Q: What does HSEsol give for Al$_2$CuNiPt$_2$Ti$_2$ in P$\bar{4}$m2 (-2% axial strain in the [001] direction)?
A: The mean atomic volume is 14 Å^3/atom.

Q: What does DFT-LDA give for CaAgGaTe$_3$ (calcium silver gallium telluride) in Cm?
A: The mean atomic volume is 33 Å^3/atom.

Task: estimate the r2SCAN+D3(BJ) result for SrN$_6$ (strontium nitride) in Fddd.
Answer: mean atomic volume 15 Å^3/atom

Q: What does SCAN0 give for GaN in P42/mnm?
A: The mean atomic volume is 12 Å^3/atom.
When GaN (P63mc) is measured, the volume is 11.52 Å³/atom (diffraction).